First-principles data

r2SCAN gives PtNi (#141) an enthalpy of formation of -0.09 eV per atom. Measurements on PtNi (P4/mmm) find a formation enthalpy of -19 kJ/mol (298 K, calorimetry).

r2SCAN gives BaCrS3 (P212121) an enthalpy of formation of -1.40 eV per atom.